* ZrTaFe2 in P4/mmm, at the lattice parameters of ZrTaRu2: HSE06 total magnetic moment per atom 0.72 μ_B/atom
* Sn2ScSbS5 in R3m: vdW-DF-cx (remark: doubtful: it includes the strain energy of another functional's geometry) formation energy from the elements -0.86 eV per atom
* TlSe-type InGaSe2 in I4/mcm: HSE06 calculated energy band gap 0.28 eV
* SrZnO2 in P3_121: HSE06 calculated energy band gap 3.86 eV [lab value: SrZnO2 (Pnma): band gap 3.95 eV (nanostructure, optical absorption edge)]
* LaCu2Si in R-3m: MACE-MPA-0 (machine-learned potential) (remark: without LO-TO splitting) maximum zone-center phonon frequency (no LO-TO splitting) 297 cm⁻¹
* beta-InSe, +0.5% [11-20] uniaxial strain: PET-OMAD-S+D3(BJ) (machine-learned potential) (remark: without LO-TO splitting) maximum zone-center phonon frequency (no LO-TO splitting) 229 cm⁻¹ [lab value: unstrained InSe (P63/mmc): highest zone-centre phonon 226.7 cm⁻¹ (single crystal, Raman)]
* YIr2Zn in R3m: HISS calculated energy band gap 0.00 eV
* K2RbPS4 in I-42m: DD-RSH-CAM calculated smallest valence-to-conduction band gap at the same k-point 5.335 eV
* Ga3N2P in I-4m2: HSE06 min. optical phonon freq. at Γ (imag. as negative) 121.1 cm⁻¹
* MgPb5SSe5 in P2/m, biaxial ε∥ = +1.5%, (001) plane: mTASK calculated smallest valence-to-conduction band gap at the same k-point 1.490 eV
* Hf2ZrTi3Al6 in C2/m: WC (remark: doubtful: it includes the strain energy of another functional's geometry) mixing enthalpy with respect to P4/mmm HfTiAl2 and P4/mmm ZrTiAl2 0.099 meV atom⁻¹
* ScTaO4 in I4_1md: r2SCAN harmonic average of the effective mass of holes over crystal directions 2.138 m_e
* ordered HgIn0.5Al0.5I2 in P1, biaxial ε∥ = +0.75%, (001) plane: LDA calculated smallest valence-to-conduction band gap at the same k-point 1.520 eV
* ferroelectric LiNbO3 in R3c, biaxial ε∥ = +0.5%, (0001) plane: PET-OMat-S+D3(BJ) (machine-learned potential) strain energy per atom 0.348 meV atom⁻¹, average of the two in-plane principal stresses (tension taken as positive) 1.041 GPa
* Ba2Ca2SbTe2Cl in I4/mmm: r2SCAN (remark: doubtful: the cell and its end members may not have kept one structure) mixing enthalpy with respect to I4/mmm Ba4SbTe2Cl and I4/mmm Ca4SbTe2Cl 51.99 meV atom⁻¹
* Mo2RhPt in Pmmm: PET-OMAD-S (machine-learned potential) formation energy from the elements -0.27 eV per atom